We ran HSE06 on monoclinic FeInGaF6 (space group C2) and found that its largest sphere-integrated Fe moment magnitude is 3.51 μB.
When monoclinic Y2O3 (space group P21/m) is calculated with HSE06, the calculated minimum vertical gap between the valence and conduction bands is 5.22 eV and the calculated Eg (with SOC) is 5.22 eV. Experimentally, Y2O3 (Ia-3) has a band gap of 5.6 eV (approximate). Experimentally, Y2O3 (cubic bixbyite, Ia-3) has an optical gap of 5.71 eV (powder, diffuse reflectance).